formula, symmetry, case, method, remark, result, experiment
CrBr2, P42/mnm, at 3 GPa, r²SCAN+rVV10, -, density of states within about 0.2 eV of the Fermi energy 0.275 states/eV per atom; spin polarisation in the vicinity of the Fermi level 100 %; largest local magnetic moment (spin contribution) 3.623 Bohr magnetons, -
NiPtF6, "R-3, #148", -, GGA-PBE, -, elastic stiffness constant C44 47.14 GPa; largest local magnetic moment (spin contribution) 1.606 Bohr magnetons, -
HAlO2, Pmn21, -, GGA-PBEsol, without LO-TO splitting, highest-frequency Γ mode without LO–TO splitting 1978 cm-1, "HAlO2 (boehmite, orthorhombic, Cmc21): highest zone-centre phonon 3290 cm⁻¹ (powder, 300 K, FTIR)"
TiSiO4, P-3m1, at 4 GPa, PET-OMat-S (machine-learned potential), -, average volume per atom 19.9 Å^3/atom, -
Li2MnV3O8, "R-3m, #166", at 2 GPa, GGA-PBE, -, net magnetization 0.53 μ_B/atom, -
LaY2ScO6, "R3, #146", -2% uniaxial strain along [11-20], MACE-MPA-0 (machine-learned potential), -, average volume per atom 14.5 Å^3/atom, -
Hf9MoMn3P, P63/mmc, -, GGA-PBE, -, largest local magnetic moment (spin contribution) 1.110 Bohr magnetons, -
W2S3Se, -, "sheet, +4% biaxial strain in its plane", GGA-PBEsol, doubtful, IP 5.62 eV, -